r2SCAN gives the (123̄2) surface of rhombohedral As3 Bi1 Cu3 La3 in R3c, No. 161 (remark: may be polar) a surface energy of 0.95 J/m2. r2SCAN gives tetragonal N3 V4 in I4/mmm, No. 139 a formation energy of -1.15 eV/atom. r2SCAN gives the (201̄) surface of monoclinic Hf2 Os2 Pd1 Pt1 Sb4 Zr2 in C2, No. 5 (remark: may be polar) a surface energy of 1.70 J/m2. r2SCAN+rVV10 predicts that tetragonal Ag1 La3 in P4/mmm, No. 123 has a density of 6.72 g/cm³, a cohesive energy of 4.10 eV/atom and a states at Fermi level of 0.911 per eV per atom. HSE06 predicts that tetragonal Cs1 N2 Ta1 in I4̄2d, No. 122 has a calculated band gap of 3.20 eV. Measurements on Cs1 N2 Ta1 (Fd-3m) find a band gap of 2.2 eV (powder, diffuse reflectance). r2SCAN predicts that the (110) surface of A15 W₃Si has a surface energy of 2.66 J/m2. r2SCAN+U predicts that orthorhombic Fe2 O3 in Pna2₁, No. 33 has a magnetic moment of 0.00 μB/atom. In the lab, Fe2 O3 (Pna21) shows a saturation moment per atom of 0.09378 μB (nanostructure, 5 K, SQUID magnetometry). r2SCAN gives the (201̄) surface of thortveitite (Sc₂Si₂O₇) in C2/m, No. 12 a surface energy of 1.23 J/m2. HSE06 gives orthorhombic Ga1 O2 Rb1 in Pbca, No. 61 a calculated band gap of 4.93 eV. r2SCAN, quasi-harmonic to first order predicts that elpasolite Cs₂KCrF₆ has a mean linear thermal expansion at 300 K by r2SCAN of 25.5 10⁻⁶/K, a mean Grüneisen parameter at 300 K by r2SCAN of 1.49 and a thermal pressure coefficient at 300 K by r2SCAN of 2.99 MPa/K. r2SCAN predicts that wurtzite-stannite Cu₂CdSiS₄ has a magnetic moment of 0.00 μB/atom. r2SCAN gives orthorhombic Cu1 K2 S2 Se2 V1 in Fdd2, No. 43 a bulk modulus of 22 GPa. DD-r2SCANH with spin-orbit coupling gives trigonal Br9 Mg1 Rb3 Ti1 in P3̄1m, No. 162 a calculated band gap of 4.01 eV. r2SCAN+U gives rhombohedral Mg4 O5 V1 in R3̄m, No. 166 (temperature: 300) a share of the heat-carrying phonons' scattering that is by four-phonon collisions at 300 K by the Boltzmann equation in r2SCAN+U of 15.3 %, a free path beyond which half of the heat is carried at 300 K by the Boltzmann equation in r2SCAN+U of 22.5 nm and a rise in the lattice thermal conductivity in r2SCAN+U at 300 K with one isotope of each element of 9.9 %. r2SCANh gives Ga2SeS2 in Imm2 a magnetic moment of 0.00 μB/atom. r2SCAN gives Sr3CaAl2Ir2SbAsO6 in Pc a density of 6.94 g/cm³, an energy above competing phases of 82 meV/atom, a cohesive energy of 5.57 eV/atom and a states at Fermi level of 0.17 per eV per atom.